Simulation summary

At the GGA-PBEsol level, As1 In2 P1 [P-4m2] shows a Hill-averaged shear modulus G_H of 28.61 GPa, a modulus of elasticity (Hill average) of 74.13 GPa, an elastic stiffness constant C11 of 104.9 GPa, an elastic stiffness constant C12 of 28.91 GPa, an elastic stiffness constant C13 of 47.86 GPa and an elastic stiffness constant C33 of 84.79 GPa.

According to r²SCAN, zinc-blende gallium arsenide [F-43m] has a Hill-averaged shear modulus G_H of 47.03 GPa, a modulus of elasticity (Hill average) of 116.5 GPa, an elastic stiffness constant C11 of 118.3 GPa, an elastic stiffness constant C12 of 51.99 GPa, an elastic stiffness constant C44 of 59.44 GPa and a Voigt-Reuss-Hill Poisson ratio ν_VRH of 0.238. Experimentally, GaAs (F-43m) has a shear modulus of 46.6 GPa, a Young's modulus of 116 GPa, a C11 of 119 GPa (zincblende, 300 K, recommended value), a C12 of 53.8 GPa (zincblende, 300 K, recommended value), a C44 of 59.4 GPa (zinc blende) and a Poisson's ratio of 0.25.

According to GGA-PBE, Mo1 O6 W1 [P21/m] ((2+2) SL) has a Hill-averaged shear modulus G_H of 72.01 GPa and a modulus of elasticity (Hill average) of 176.2 GPa.

At the MACE-MPA-0 (machine-learned potential) level, Cu3 Ir4 Ni1 [P2] shows a Hill-averaged shear modulus G_H of 90.92 GPa, a modulus of elasticity (Hill average) of 242.2 GPa, a highest Γ-point phonon frequency of the simulation cell of 214.2 cm-1, a Voigt-Reuss-Hill Poisson ratio ν_VRH of 0.332, a longitudinal wave speed c_L in a polycrystal of 4.760 km s⁻¹ and a polycrystalline shear wave velocity of 2.386 km s⁻¹.

According to GGA-PBEsol, Mg4SiGe [P4/nmm] (2 + 2 superlattice) has a Hill-averaged shear modulus G_H of 43.32 GPa, a modulus of elasticity (Hill average) of 102.8 GPa, a Voigt-Reuss-Hill Poisson ratio ν_VRH of 0.187, a longitudinal wave speed c_L in a polycrystal of 6.613 km s⁻¹, a polycrystalline shear wave velocity of 4.103 km s⁻¹ and a Debye temperature (elastic) of 485.9 K.

According to MACE-MPA-0 (machine-learned potential), AlInGaP3 [Pm] (1 + 1 superlattice) has a Hill-averaged shear modulus G_H of 39.96 GPa and a modulus of elasticity (Hill average) of 103.3 GPa.

According to GGA-PBEsol, FeSeS [P21212] (2 + 2 superlattice) has a Hill-averaged shear modulus G_H of 115.1 GPa, a modulus of elasticity (Hill average) of 275.1 GPa, a Voigt-Reuss-Hill Poisson ratio ν_VRH of 0.195, a longitudinal wave speed c_L in a polycrystal of 6.911 km s⁻¹, a polycrystalline shear wave velocity of 4.252 km s⁻¹ and a Debye temperature (elastic) of 572.7 K.

At the MACE-MPA-0 (machine-learned potential) level, Cu3 Mn3 Sn2 [P-3m1] ((2+2) SL) shows a Hill-averaged shear modulus G_H of 37.20 GPa and a modulus of elasticity (Hill average) of 84.88 GPa.

At the SevenNet-l3i5 (machine-learned potential) level, PdCoSi2 [Pmmn] shows a Hill-averaged shear modulus G_H of 35.16 GPa, a modulus of elasticity (Hill average) of 94.26 GPa, a highest Γ-point phonon frequency of the simulation cell of 420.3 cm-1, a Voigt-Reuss-Hill Poisson ratio ν_VRH of 0.340, a longitudinal wave speed c_L in a polycrystal of 4.457 km s⁻¹ and a polycrystalline shear wave velocity of 2.192 km s⁻¹.

According to SevenNet-0 (machine-learned potential), CuNiInSb [Pm] (1 + 1 superlattice) has a Hill-averaged shear modulus G_H of 11.55 GPa, a modulus of elasticity (Hill average) of 33.23 GPa and a highest Γ-point phonon frequency of the simulation cell of 204.3 cm-1.

According to Stillinger-Weber (force field), Hg2 S1 Se2 Te1 Zn2 [P3m1] ((3+3) SL) has a Hill-averaged shear modulus G_H of 24.30 GPa and a modulus of elasticity (Hill average) of 65.06 GPa.

According to PET-OMat-S (machine-learned potential), Co4 Sn2 Ti1 V1 [P4/nmm] ((2+2) SL) has a Hill-averaged shear modulus G_H of 80.90 GPa, a modulus of elasticity (Hill average) of 208.5 GPa, a Voigt-Reuss-Hill Poisson ratio ν_VRH of 0.289, a longitudinal wave speed c_L in a polycrystal of 5.635 km s⁻¹, a polycrystalline shear wave velocity of 3.072 km s⁻¹ and a Debye temperature (elastic) of 424.8 K.

At the SevenNet-l3i5 (machine-learned potential) level, H7 Hf2 O1 Zr2 [Pm] ((2+2) SL) shows a Hill-averaged shear modulus G_H of 26.04 GPa and a modulus of elasticity (Hill average) of 74.42 GPa.

According to PET-OMat-S (machine-learned potential), Fe1 Pb2 Se2 Te1 [P3m1] has a Hill-averaged shear modulus G_H of 18.91 GPa, a modulus of elasticity (Hill average) of 50.13 GPa, an elastic stiffness constant C11 of 65.02 GPa, an elastic stiffness constant C12 of 33.63 GPa, an elastic stiffness constant C13 of 39.75 GPa and an elastic stiffness constant C33 of 78.70 GPa.

According to PET-OMAD-S (machine-learned potential), Au2 Cu1 In3 Pd1 Sn1 [Pmm2] ((1+1) SL) has a Hill-averaged shear modulus G_H of 13.16 GPa, a modulus of elasticity (Hill average) of 37.61 GPa and a highest Γ-point phonon frequency of the simulation cell of 177.2 cm-1.

According to PET-OMAD-S (machine-learned potential), C1 Mo2 N1 Ru1 Ti1 [Imm2] ((1+1) SL) has a Hill-averaged shear modulus G_H of 112.5 GPa, a modulus of elasticity (Hill average) of 290.6 GPa, a highest Γ-point phonon frequency of the simulation cell of 674.3 cm-1, a Voigt-Reuss-Hill Poisson ratio ν_VRH of 0.291, a longitudinal wave speed c_L in a polycrystal of 6.652 km s⁻¹ and a polycrystalline shear wave velocity of 3.611 km s⁻¹.